Simulation summary

We ran DFT (r2SCAN) on La3NiGe3 [C2/m] and found that its elastic tensor component C46 is 5.4 GPa.

We ran r2SCAN+rVV10 on C₄O₄N₄Cl₂ [P2₁/c] and found that its average volume per atom is 14 Å³ per atom. In experiments on it, the volume is 13.96 Å³/atom (150 K, diffraction).

We ran r2SCAN+rVV10 on KLaUS4 [Imma] and found that its m_e* is 5.40 m₀.

We ran DFT (r2SCAN) on TlSc(SeO₄)₂ [C2/m] and found that its r2SCAN gap without SOC is 4.05 eV.

We ran DFT (r2SCAN) on Ta₂Pt₉In [P4/mmm] and found that its electronic density of states at the Fermi level N(E_F) is 0.57 per eV per atom.

We ran DFT (r2SCAN) on CuCr₅S₈ [F4̄3m] and found that its d ln μ/d ln V of the magnetic moment μ is 0.44 and its modulus of hydrostatic compression is 95.5 GPa.

We ran r2SCAN+rVV10 on CaAtCl [C2/m] and found that its shortest Ca–Cl bond length is 2.74 Å and its shortest Ca–At bond length is 3.21 Å.

We ran hybrid DFT (HSE06) on SrFe3Cr9O19 [P63/mmc] and found that its maximum magnitude of the atomic-sphere moment μ(Fe) is 3.83 μB, its maximum magnitude of the atomic-sphere moment μ(Cr) is 2.44 μB and its maximum magnitude of the atomic-sphere moment μ(O) is 0.16 μB.

We ran r2SCAN+rVV10 on elpasolite Cs₂KEuCl₆ and found that its hole effective density of states (Nv) at 300 K is 2.2e+20 per cm³, its splitting between the top valence band and the next same-spin band is 0.00 eV and its energy spacing ΔE between the α- and β-spin valence-band tops is 0.31 eV.

When SrSnS₂ [Pmn2₁] is calculated with r2SCAN+rVV10 shifted to the HSE06 gap, the static refractive index n(0) is 3.09, the ε_∞ is 9.57, the n(589 nm) is 3.33, the double refraction at long wavelengths is 0.555, the Δn(589 nm) is 0.545 and the threshold energy for direct absorption of 1 per micrometer is 1.11 eV.

When Ca₂CuRhO₆ [P2₁/c] is calculated with DFT (r2SCAN), the Ca 3d projected DOS at the Fermi level (states/eV per Ca atom) is 0.019, the Cu 3d projected DOS at the Fermi level (states/eV per Cu atom) is 0.23, the Rh 4d projected DOS at the Fermi level (states/eV per Rh atom) is 0.63 and the O 2p projected DOS at the Fermi level (states/eV per O atom) is 0.15.

When C₁₀H₃Br₂Cl₂IN₂ [P1] is calculated with hybrid DFT (HSE06), the calculated energy gap is 4.1 eV.

We ran DFT (r2SCAN) on Dy₂CoGe₂ [C2/m] and found that its total moment (4f moments not included) is 0.00 μB per formula unit.

We ran DFT (r2SCAN) on HfZr3 [Pmm2] and found that its ⟨q_Bader⟩(Hf) is -0.50 e and its ⟨q_Bader⟩(Zr) is 0.17 e.

We ran r2SCAN+U on CuCrAsO₆ [P4₂nm] and found that its density of states effective mass for electrons is 1.9 m₀, its conduction band effective density of states N_c at 300 K is 6.5e+19 per cm³, its energy separation to the next conduction band of the same spin is 0.00 eV, its separation between the spin-up and spin-down conduction band minima is 2.05 eV, its hole eff. mass is 3.2 m₀ and its m*_DOS,h is 5.8 m₀.

When Ba₂Be₂UO₆ [R3̄m] is calculated with hybrid DFT (HSE06), the maximum magnitude of the atomic-sphere moment μ(U) is 1.67 μB.